DFT results

[r2SCAN, for the best-conducting or the mean polarisation] Mo5Ge3 (space group I4/mcm) (remark: above a zero of ε1 at 0.80 eV that is too damped to count): lowest plasmon energy for the electric field along the most conductive direction or averaged over directions = 22.11 eV
[r2SCAN+rVV10] monoclinic Ca₂InTaO₆ (space group P2₁/c, No. 14): heat of formation = -3.0 eV atom⁻¹
[r2SCANh] tetragonal magnesium tantalate (space group P4₂/mnm, No. 136): calculated minimum direct band gap = 4.30 eV, calculated band gap with SOC = 4.25 eV, theoretical density = 7.86 g/cm³, decomposition energy (negative if stable) = 5 meV per atom [measured: band gap = 4.28 eV (absorption edge in optical transmission), optical gap = 4.28 eV (at an unstated temperature, from the absorption edge in transmission, on a single crystal)]
[r2SCAN+rVV10] RuIn2Sn2 (space group C2/m): total magnetic moment per atom = 0.0 μB/atom
[r2SCAN+rVV10] tetragonal LaRhBi₂(113) surface (space group P4/nmm, No. 129): surface energy = 0.9 J/m^2
[HSE06] triclinic Ba₃Ge₂B₆O₁₆ (space group P1̄, No. 2): calculated energy band gap = 6.3 eV
[r2SCAN+DMFT at 600 K with a fixed double counting] tetragonal FeZn (space group P4/mmm, No. 123): resistivity change with the assumed scattering rate scaled by 0.1 = 14 %, paramagnetic PF (DMFT, 600 K) = 0.1 μW/(cm K²), electronic thermal conductivity κe in the paramagnetic state at 600 K from DMFT = 12.7 W/m·K
[r2SCAN] orthorhombic BaPd₂In (space group Pmmn, No. 59): heat of formation = -0.7 eV atom⁻¹
[r2SCAN] tetragonal AgZn₂AlTe₄ (space group I4̄, No. 82), temperature: 300: c-axis lattice thermal conductivity at 300 K from the Boltzmann transport equation with r2SCAN = 4.09 W/m·K
[r2SCAN] Tb2Ni3Si5 (space group Ibam): ρ(300 K) = 23 μΩ cm
[r2SCAN] α-CaAlF5 (space group C2/c): incompressibility = 86 GPa
[r2SCAN+rVV10] monoclinic LaY₃S₆ (space group P2₁/m, No. 11): theoretical density = 4.16 g/cm³, decomposition energy (negative if stable) = -9 meV per atom, atomization energy per atom = 6.05 eV atom⁻¹
[r2SCAN] triclinic ScTi₉N₉ (space group P1̄, No. 2): average volume per atom = 10 Å³/atom
[r2SCAN] CdAlSbSe (space group R3m): shear modulus μ = 24 GPa, Young modulus = 62 GPa
[r2SCAN] Ca2FeNbO6 (space group P21/c): average volume per atom = 12 Å³/atom
[r2SCAN] tetragonal LuCu₄Al₈ (space group I4/mmm, No. 139): theoretical density = 5.59 g/cm³, decomposition energy (negative if stable) = 1 meV per atom, atomization energy per atom = 4.06 eV atom⁻¹, total DOS at the Fermi energy = 0.26 per eV per atom
[r2SCAN+rVV10] hexagonal Ag₃Ta₇O₁₉ (space group P6₃/m, No. 176): total magnetic moment per atom = 0.0 μB/atom
[Boltzmann equation in r2SCAN+rVV10, with Zr's mass set to 300] ZrSnTe4 (space group Cmc21), temperature: 300, mass of: Zr, mass: 300.0: average lattice thermal conductivity at 300 K (BTE, r2SCAN) with the atomic mass of one element changed = 2.61 W/m·K, largest eigenvalue of κ_lat (r2SCAN, phonon BTE, T = 300 K, one element's mass altered) = 5.25 W/m·K, smallest principal component of the lattice thermal conductivity tensor at 300 K from the Boltzmann transport equation with r²SCAN and a modified mass for one element = 0.77 W/m·K, κ_lat anisotropy ratio (max/min) at 300 K from the r2SCAN phonon BTE with mass substitution on a single element = 6.83, direction-averaged κL at 300 K without isotope scattering (r2SCAN phonon BTE, modified atomic mass for one element) = 2.65 W/m·K, average phonon linewidth-to-frequency ratio at 300 K from the r2SCAN Boltzmann transport equation with the mass of one element modified = 1.26 %
[r2SCAN] monoclinic CdAl₄As₄S (space group Cm, No. 8): shear modulus μ = 36 GPa, Young modulus = 91 GPa
[r2SCAN+U] hexagonal Zn₂Ge₃O₈ (space group P6₃mc, No. 186): 4-phonon to total scattering rate ratio τ_4ph⁻¹/τ_tot⁻¹ for heat-carrying modes (phonon BTE, r2SCAN+U, 300 K) = 4.4 %, increase in κL for isotopically pure versus natural material at 300 K in r2SCAN+U = 1.8 %
[r2SCAN] tetragonal NaCaBi₂ (space group P4/mmm, No. 123): average volume per atom = 29 Å³/atom
[r2SCAN] rhombohedral Er₂Fe₃Al(0001) surface (space group R3̄m, No. 166): surface energy = 1.7 J/m^2
[r2SCAN+rVV10] rock-salt neodymium antimonide: shear modulus μ = 37 GPa, Young modulus = 93 GPa
[r2SCAN] rhombohedral YCu₃Se₃ (space group R3̄, No. 148) (remark: without LO-TO splitting): ω_max(Γ) = 207 cm-1
[HSE06] hexagonal Cs₂I₃O₈(IO₃) (space group P6₃, No. 173): calculated minimum direct band gap = 4.35 eV, theoretical density = 4.86 g/cm³, decomposition energy (negative if stable) = 10 meV per atom
[AMSET without the carriers' screening of phonons (r2SCAN's bands fitted to HSE06's, with spin-orbit coupling)] monoclinic Ba₂SnTe₃ (space group C2/m, No. 12), temperature: 600, bands: hse06, carriers: electrons, doping: 19: μe (AMSET, 600 K) = 13 cm²/(V s), electron drift mobility along the second-best axis at T = 600 K from AMSET = 13 cm²/(V s), Fröhlich scattering fraction for electrons in the impurity-free crystal at 600 K = 97 %, Fröhlich scattering rate for electrons in the pristine material at 600 K = 300.8 per ps, electron mobility at n = 10¹⁹ cm⁻³ and 600 K (AMSET) = 13 cm²/(V s), AMSET n-type conductivity at 600 K for n = 10¹⁹ cm⁻³ = 20 S/cm
[r2SCAN] BaPtZn2 (space group Cmcm), (010) surface: WF = 2.0 eV
[r2SCAN] monoclinic RbThF₅ (space group P2₁/c, No. 14): ²²⁹Th NQCC = 1548.9 MHz
[r2SCAN] hexagonal ScZnIn (space group P6̄2m, No. 189): average volume per atom = 20 Å³/atom
[r2SCAN] LaRhO3 (space group Pnma), no spin: shear modulus μ = 63.5 GPa, Young modulus = 171 GPa
[G0W0 from r2SCAN] tetragonal Ga₂GeTe (space group I4̄2d, No. 122), start: r²SCAN: lowest direct QP gap from one-shot GW starting from r2SCAN = 1.33 eV, Eg,dir − Eg (G0W0 on r2SCAN) = 0.00 eV
[HSE06] monoclinic W₃Sb₂O₁₂ (space group P2₁/c, No. 14): total magnetic moment per atom = 0.0 μB/atom